Calculated properties

r2SCAN meta-GGA predicts that YIr2Ga5 [Immm] has a cell volume per atom of 17.6 A^3/atom.
r2SCAN meta-GGA predicts that TbMg [Pm-3m, No. 221] has a cell volume per atom of 27.5 A^3/atom. Experiment gives it a volume of 26.96 Å³/atom (diffraction).
r2SCAN meta-GGA predicts that RbC3O3N7 [Pca2_1, No. 29] has a cell volume per atom of 13.6 A^3/atom. As measured, RbC3O3N7 (Pca21) has a volume of 13.39 Å³/atom (153 K, diffraction).
r2SCAN meta-GGA gives Y6RuCu5 [Cmmm, No. 65] a cell volume per atom of 20.6 A^3/atom.
r2SCAN meta-GGA predicts that K2Be5As4 [Cmcm, No. 63] has a cell volume per atom of 16.9 A^3/atom.
r2SCAN meta-GGA predicts that La4Ni2Ag5 [P2/m] has a cell volume per atom of 23.8 A^3/atom.
r2SCAN+rVV10 gives Ra3Ti2S7 [I4/mmm, No. 139] a cell volume per atom of 24.9 A^3/atom.
r2SCAN meta-GGA gives Fe3Zn2 [P-1, No. 2] a cell volume per atom of 12.5 A^3/atom.
r2SCAN meta-GGA predicts that Ni5Pt4Cu4 [I4/m] has a cell volume per atom of 12.4 A^3/atom.
r2SCAN+U+rVV10 gives Co3TeI7 [P1, No. 1] a cell volume per atom of 37.0 A^3/atom.
r2SCAN+rVV10 gives RbK2UTe4 [P2/m] a cell volume per atom of 39.7 A^3/atom.
r2SCAN meta-GGA predicts that MnFeB [Pnma, No. 62] has a cell volume per atom of 9.5 A^3/atom.